| Formula | Symmetry | System | Functional | Remark | Result | measured |
|---|---|---|---|---|---|---|
| NbW2MoSe8 | P-6m2 | - | GFN1-xTB (tight binding) | - | elastic constant C33 86.70 GPa; elastic constant C44 8.06 GPa; Poisson's ratio (Hill average) 0.282 | - |
| HfSn3Se6S2 | - | freestanding sheet | DFT (PBEsol) | doubtful: the cell and its end members may not have kept one structure | energy of mixing from HfSn3Se8 and HfSn3S8 as such sheets -0.682 meV/atom | - |
| Ga8P7Sb | Cm | - | rSCAN | doubtful: it includes the strain energy of another functional's geometry | formation energy -0.44 eV per atom | - |
| ZrVC2 | P4/mmm | P substituting for C (next to 4 V and 2 Zr), 1 in 16 | DFT (PBE) | - | density of states within about 0.4 eV of the Fermi level 0.417 states/eV per atom | - |
| TiSiO4 | C2 | P_O (site 4 of 5), 1 in 24 | DFT (PBE) | - | lattice constant a 9.601 Å; lattice constant b 5.186 Å; lattice constant c 9.165 Å; mean distance from the doped site to its 2 nearest neighbours 2.245 Å; change in volume per atom 0.623 % | - |
| Nb2WCN2 | P3m1 | P_C, 1 in 4 | DFT (PBE) | - | lattice constant a 2.982 Å; lattice constant c 8.747 Å; mean distance from the doped site to its 6 nearest neighbours 2.343 Å; change in volume per atom 3.443 % | - |
| LaYC2I2 | Cm | sheet, 2 layers | WC | doubtful | work function 4.53 eV | - |
| InAlPBi | R3m | - | DFT (PBEsol) | - | volume 28.3 Å³ per atom | - |
| (10-10) delafossite CuRhO2 surface | - | 4.4 Å film | DFT (PBE) | - | calculated band gap 0.00 eV | bulk CuRhO2 (3-layer polytype, R-3m): band gap = 1.9 eV (powder, absorption edge in diffuse reflectance) |
| VSe2 | P-3m1 | freestanding sheet, 2 layers | DFT (r2SCAN) | not the ground state; doubtful | work function 5.06 eV | VSe2 (P-3m1): work function = 5 eV (film, 1 layer, 300 K, synchrotron photoemission) |
| Ge3SiO8 | Pmmm | Bi substituting for Ge (site 1 of 3), 1 in 9 | PBE+D3 | - | calculated widest gap near the Fermi level 0.490 eV; calculated gap between filled and empty levels 0.000 eV | - |
| HfZrS4 | P2_1/m | In_Zr, 1 in 4 | PET-OMat-S (machine-learned potential) | - | substitution energy 4.46 eV | - |